* monoclinic HfZrVTe$_{6}$ (space group #8), spins antiparallel between neighbouring (001) planes: HSE06+D3(BJ) net spin moment 0.00 μ_B/atom
* monoclinic C$_{2}$CuN$_{2}$Se$_{2}$ (space group #12): HSE06+D3(BJ) net spin moment 0.14 μ_B/atom
* orthorhombic RuCoNi$_{2}$ (space group #44), ε_[001] = -1.5%, uniaxial: r2SCAN net spin moment 1.02 μ_B/atom
* triclinic CuS$_{2}$C$_{2}$O$_{6}$F$_{6}$ (space group #2): PBE0 net spin moment 0.06 μ_B/atom
* NpN (space group Fm-3m): HSE06 net spin moment 1.78 μ_B/atom; vs lab value: saturation moment per atom 0.7 μB (NaCl type, extrapolated to 0 K)
* Mn2Ge (space group P63/mmc), spins ferromagnetic: WC net spin moment 1.32 μ_B/atom
* triclinic C$_{10}$H$_{14}$FeN$_{4}$O$_{12}$ (space group #2), at 4 GPa: mBJ net spin moment 0.10 μ_B/atom
* SrMnCl4 (space group P2/m), spins 120° spiral: LDA net spin moment 0.00 μ_B/atom
* orthorhombic ScMoFe (space group #74): PBEsol net spin moment 0.24 μ_B/atom
* FeCo6Pd (space group Pmm2): HSE06 net spin moment 1.89 μ_B/atom
* CoPt3 (space group C2/m), spins up-up-down-down: AM05 net spin moment 0.00 μ_B/atom; vs lab value: Co0.25Pt0.75 (Pm-3m): saturation moment per atom 0.61 μB
* monoclinic NbFe$_{2}$Au$_{8}$ (space group #12): r2SCAN net spin moment 0.59 μ_B/atom
* Mn2IrCo2PdGa2 (space group P4mm): r2SCAN net spin moment 1.27 μ_B/atom
* NaCl-type PuSb, under biaxial strain of +1.5% in the (001) plane: PBEsol net spin moment 2.50 μ_B/atom; vs lab value: unstrained PuSb (Fm-3m): saturation moment per atom 0.34 μB (single crystal, 5 K, SQUID magnetization)
* orthorhombic Mn$_{2}$BiSb$_{3}$ (space group #42), same cell size and shape as Ti$_{2}$BiSb$_{3}$: r2SCAN net spin moment 1.17 μ_B/atom
* cubic CsKMoBr$_{6}$ (space group #216): HSE06 net spin moment 0.22 μ_B/atom
* tetragonal Mn$_{5}$Ga$_{2}$Pb (space group #119): HSE06 (remark: not the ground state) net spin moment 0.00 μ_B/atom
* rhombohedral MnPtTe (space group #160), ε_[1-100] = -1%, uniaxial: r2SCAN net spin moment 0.00 μ_B/atom
* monoclinic GdCoPbSi$_{2}$ (space group #5): r2SCAN net spin moment 1.39 μ_B/atom
* cubic ErPdAs (space group #216), same cell size and shape as ErPdSb: r2SCAN net spin moment 0.97 μ_B/atom
* rhombohedral Mg$_{5}$Mn$_{2}$Se$_{3}$Te$_{4}$ (space group #160): r2SCAN net spin moment 0.71 μ_B/atom
* TiNbCo4 (space group F-43m): optPBE-vdW net spin moment 0.22 μ_B/atom
* WTi5Al2 (space group P-4m2): r2SCAN net spin moment 0.27 μ_B/atom
* CoZr4N5 (space group I4/m): r2SCAN (remark: not the ground state) net spin moment 0.24 μ_B/atom
* Co8Pt (space group I4/mmm): PBEsol net spin moment 1.50 μ_B/atom
* trigonal Co$_{2}$Pt (space group #164), under biaxial strain of +2% in the (0001) plane: PBEsol+SOC net spin moment 1.24 μ_B/atom
* tetragonal RhCo$_{4}$Ga$_{5}$ (space group #123), ε_[001] = -1%, uniaxial: BEEF-vdW net spin moment 0.09 μ_B/atom
* Hg2CuTi-type Mn$_{2}$CuSi: OFR2 (remark: doubtful: the cells may be in different spin or electronic states, so their differences needn't come from the stated change) net spin moment 0.87 μ_B/atom
* α-NiMoO$_{4}$, (001)-plane biaxial strain: +2.4%, cell clamped out of plane: HSE06 net spin moment 0.33 μ_B/atom
* cubic CoIn$_{4}$ (space group #229): LDA net spin moment 0.08 μ_B/atom
* monoclinic Co$_{3}$PdNi$_{4}$ (space group #12), under biaxial strain of -1% in the (100) plane: PBEsol net spin moment 0.99 μ_B/atom
* triclinic C$_{14}$H$_{10}$Cl$_{4}$FeO$_{2}$S$_{7}$ (space group #2), at 4 GPa: HSE06+D3(BJ) net spin moment 0.13 μ_B/atom